DFT results

crystal & symmetry & case & functional & remark & result & measured \\
\hline
NiSe & P63/m & - & r2SCAN+rVV10 & - & mean atomic volume 21 Å^3/atom & NiSe (P63/mmc): volume 15.51 Å³/atom (diffraction) \\
TiMo2Al8 & Cm & neutral Mo vacancy (next to 11 Al and 1 Ti), 33-atom cell & DFT-r2SCAN & - & average outward relaxation of the first-neighbor shell around the defect 0.007 Å; maximum change in position of a host atom 0.178 Å & - \\
orthorhombic Br2CaClNa & No. 63 & (100) facet, d_slab = 8.2 Å & WC & doubtful: it includes the strain energy of another functional's geometry & surface energy per unit area 0.4 J/m² & - \\
orthorhombic Ag2BaBi2 & No. 67 & Au-for-Bi substitution (5-fold site), site fraction 1/12 & DFT-PBEsol & doubtful & N(E) within ~0.4 eV of EF 0.291 states/eV per atom & - \\
orthorhombic Zn3Zr2 & No. 43 & (100) facet, d_slab = 9.3 Å & DFT-HSE06 & - & workfunction 3.7 eV & - \\
tetragonal Bi4PdRh & No. 123 & - & r2SCAN+SOC & - & N(E) within ~0.4 eV of EF 0.550 states/eV per atom & - \\
Y5Rh2Au & Fmmm & neutral Rh vacancy, 32-atom cell, from the pure elements & MACE-MPA-0 (machine-learned potential) & - & E_form 2.4 eV & - \\
Hf4SbAs2P & P-6m2 & In substituting for Sb, 1 in 4 & mBEEF & doubtful & substitution energy 1.5 eV & - \\
orthorhombic B2Co5Ga & No. 71 & - & DFT-PBEsol & - & a 2.683 Å; cell length b 5.195 Å; unit cell dimension c 10.94 Å; ρ 8.409 g cm⁻³; average nearest-neighbour interatomic distance 2.072 Å; avg. distance from B to its 7 NNs 2.026 Å & - \\
MnNi5 & Cmmm & (100) surface, 7.0 Å film & DFT-HSE06 & - & net magnetization 1.4 μB/atom & - \\
orthorhombic AlGa3NP3 & No. 25 & Ge-for-Al substitution, site fraction 1/4 & r2SCAN+rVV10 & - & substitution energy 2.0 eV & - \\
monoclinic CdCo2Li4MgN4 & No. 6 & - & r2SCAN+rVV10 & not the ground state; doubtful: the cell and its end members may not have kept one structure & mixing enthalpy with respect to R3m Li2MgCoN2 and R3m Li2CdCoN2 -7.695 meV per atom & - \\
ZrNbRu2 & P4/mmm & neutral Nb-on-Zr antisite, 32-atom cell, from the pure elements & PET-OMAD-S (machine-learned potential) & - & E_form 1.0 eV & - \\
rhombohedral CdMgO7Zn5 & No. 160 & neutral Cu at an interstitial site, supercell of 42 atoms & DFT-PBEsol & - & computed energy gap between occupied and unoccupied states 0.000 eV & - \\
monoclinic O5OsPRu & No. 15 & - & DFT-HSE06 & doubtful: it includes the strain energy of another functional's geometry & formation enthalpy -1.3 eV/atom & - \\
hexagonal BRu & No. 194 & - & DFT-HSE06 & - & computed bandgap 0.0 eV & - \\
Rh3Ga & I4/mmm & - & PBEsol+DMFT & - & largest screened d-shell local moment in the paramagnetic phase 0.122 μ_B; instantaneous d-shell moment (maximum over sites) 1.284 μ_B; quasiparticle mass enhancement 1/Z 1.184 & - \\
Fe5Co & P-1 & - & DFT-HSE06 & - & mean atomic volume 12 Å^3/atom & - \\
TiIr2Ga & I4/mmm & (100) surface, 4.1 Å film & WC & - & N(E) within ~0.2 eV of EF 0.462 states/eV per atom & - \\
MoAl5 & R-3c & - & GAM & - & N(E) within ~0.4 eV of EF 0.271 states/eV per atom & - \\
hexagonal Cu3Ge2Sr & No. 194 & Ni-for-Cu substitution (7-fold site), site fraction 1/18 & DFT-r2SCAN & - & N(E) within ~0.4 eV of EF 0.384 states/eV per atom & - \\
tetragonal AuGaPt6 & No. 123 & neutral Pt vacancy (next to 4 Au and 8 Pt), supercell of 32 atoms & HSEsol & - & N(E) within ~0.4 eV of EF 0.671 states/eV per atom & - \\
hexagonal Co3Si2Zr & No. 191 & neutral C at an interstitial site, supercell of 36 atoms & DFT-HSE06 & - & N(E) within ~0.4 eV of EF 0.294 states/eV per atom & - \\
triclinic Ga2In3P4Sb & No. 1 & neutral Ga antisite on the Sb site, 40-site supercell, all Δμ = 0 relative to the elemental phases & DFT-r2SCAN & - & E_form 1.6 eV & - \\